{"compound": "t-VLaO₄", "system": "+2% (100) biaxial strain", "method": "PBE+U", "theoretical band-gap energy [eV]": 3.11, "expt.": "unstrained VLaO4 (monoclinic monazite, P21/c): band gap 3.5 eV (powder)"}
{"compound": "Sn2S3Se", "system": "sheet", "method": "DFT-PBEsol", "theoretical band-gap energy [eV]": 1.04}
{"compound": "SnZrO₄", "space_group": "C2", "system": "+1.5% (001) biaxial strain", "method": "HSE06@PBE", "theoretical band-gap energy [eV]": 4.28}
{"compound": "WVN₂", "space_group": "Pmm2", "system": "+0.8% (001) biaxial strain", "method": "TPSS", "theoretical band-gap energy [eV]": 0.00}